DFT results

Q: What does DFT-PBEsol give for RhCo2Al4 in R-3m?
A: The cell volume per atom is 13.2 Å^3/atom.

Task: estimate the DFT-r2SCAN result for tetragonal K₂AuBr₄ in #123.
Answer: cell volume per atom 34.2 Å^3/atom

Task: estimate the DFT-PBEsol result for tetragonal RuPd₂NiGe₂ in #137.
Answer: cell volume per atom 14.1 Å^3/atom

Task: estimate the SevenNet-l3i5 (machine-learned potential) result for tetragonal LuCu₂O₄ in #88.
Answer: cell volume per atom 10.7 Å^3/atom

Task: estimate the DFT-r2SCAN result for tetragonal Li₂Cu₂TiS₄ in #121.
Answer: cell volume per atom 18.9 Å^3/atom

Task: estimate the DFT-PBEsol result for monoclinic RbHgF₂Br in #11.
Answer: cell volume per atom 25.8 Å^3/atom

Q: What does r²SCAN+rVV10 give for B1 BaTe?
A: The cell volume per atom is 43.2 Å^3/atom.
In the lab, it shows a volume of 42.62 Å³/atom (diffraction).

Q: What does DFT-r2SCAN give for triclinic MgCd₃AsSe₂I in #1?
A: The cell volume per atom is 30.5 Å^3/atom.

Q: What does DFT-HSE06 give for orthorhombic MnAl₃ in #69 (remark: doubtful)?
A: The cell volume per atom is 15.8 Å^3/atom.

Task: estimate the r²SCAN+rVV10 result for Zr2NiGe2 in C2/m.
Answer: cell volume per atom 16.7 Å^3/atom

Task: estimate the DFT-PBEsol result for Er2RuAu3Sn2 in P-4m2.
Answer: cell volume per atom 19.8 Å^3/atom

Q: What does DFT-PBEsol give for orthorhombic CaPtGe in #44?
A: The cell volume per atom is 19.3 Å^3/atom.
Measurements on CaPtGe (Pnma) find a volume of 19.59 Å³/atom (diffraction).

Task: estimate the r²SCAN+rVV10 result for tetragonal MgTiCuIn in #99.
Answer: cell volume per atom 17.3 Å^3/atom

Task: estimate the DFT-r2SCAN result for tetragonal MgHfSb in #129.
Answer: cell volume per atom 22.7 Å^3/atom

Task: estimate the DFT-r2SCAN result for La4RhPd in P4/mcc.
Answer: cell volume per atom 28.8 Å^3/atom

Task: estimate the r²SCAN+D3(BJ) result for trigonal CdI₂ in #164.
Answer: cell volume per atom 36.2 Å^3/atom
When CdI2 (P3m1) is measured, the volume is 35.47 Å³/atom (diffraction).

Q: What does vdW-DF2 give for trigonal Nb₂C in #164?
A: The cell volume per atom is 14.9 Å^3/atom.

Task: estimate the MACE-MPA-0 (machine-learned potential) result for MnNi4Si2Ge4 in I-42m.
Answer: cell volume per atom 14.7 Å^3/atom

Task: estimate the PBEsol+U result for ZnSnO3 in R-3c.
Answer: cell volume per atom 11.2 Å^3/atom

Task: estimate the SevenNet-0+D3(BJ) (machine-learned potential) result for triclinic ReTe₂ in #2.
Answer: cell volume per atom 24.0 Å^3/atom

Q: What does r²SCAN+rVV10 give for orthorhombic Pd₅Ag₃ in #65?
A: The cell volume per atom is 15.5 Å^3/atom.

Q: What does N12 give for cubic Ca₂NiO₄ in #227?
A: The cell volume per atom is 13.1 Å^3/atom.

Task: estimate the r²SCAN+D3(BJ) result for monoclinic Sb₂SeTe₂ in #10.
Answer: cell volume per atom 31.2 Å^3/atom
Experimentally, Sb2SeTe2 (R-3m) has a volume of 30.32 Å³/atom (302 K, diffraction).

Q: What does DFT-PBEsol give for monoclinic Mg₂Au₃Ag₄ in #12?
A: The cell volume per atom is 16.9 Å^3/atom.

Q: What does PET-OMat-S+D3(BJ) (machine-learned potential) give for monoclinic WMo₂Se₄Te₂ in #8?
A: The cell volume per atom is 21.3 Å^3/atom.

Q: What does PET-MAD-S 1.6 (machine-learned potential) give for monoclinic CsLiSe in #11?
A: The cell volume per atom is 39.2 Å^3/atom.

Q: What does DFT-PBEsol give for trigonal NaRhS₂ in #164?
A: The cell volume per atom is 17.5 Å^3/atom.

Task: estimate the DFT-PBEsol result for orthorhombic Sr₂Co₃O₅ in #71.
Answer: cell volume per atom 11.9 Å^3/atom

Q: What does DFT-r2SCAN give for monoclinic Cu₅Sb in #12?
A: The cell volume per atom is 13.4 Å^3/atom.

Task: estimate the SevenNet-l3i5 (machine-learned potential) result for orthorhombic Ti₃Fe₅RuSi₃ in #44.
Answer: cell volume per atom 11.9 Å^3/atom

Q: What does DFT-r2SCAN give for HfAuZn4 in P6/mmm?
A: The cell volume per atom is 15.8 Å^3/atom.

Task: estimate the DFT-PBEsol result for triclinic Ba₈ZnHg₃As₂P₆ in #1.
Answer: cell volume per atom 29.8 Å^3/atom